DFT results

compound, space group, system, method, result, measured
MnAu, Pm-3m, in the MnZn lattice, GGA-PBE, elastic constant C12 286.4 GPa; elastic constant C44 147.5 GPa; largest spin moment on one atom 3.465 μB; Poisson's ratio (Hill average) 0.421, "unstrained MnAu (phase not stated): ordered moment 4.6 μB (for Mn, neutron diffraction)"
ferrite (Fe), -, -, r²SCAN, elastic constant C12 153.2 GPa; elastic constant C44 103.0 GPa; largest spin moment on one atom 2.787 μB; Poisson's ratio (Hill average) 0.330; longitudinal speed of sound in a polycrystal 5.835 km/s; transverse speed of sound in a polycrystal 2.941 km/s, "C12 136 GPa (bcc, single crystal, 300 K, adiabatic), C44 121.9 GPa (measured constants extrapolated to 0 K), ordered moment 2.2 μB (bcc, for Fe, 0 K, neutron diffraction), Poisson's ratio 0.293 (293 K), longitudinal speed of sound 5.85 km/s (polycrystal, 293 K), transverse speed of sound 3240 m/s (298 K, Armco iron)"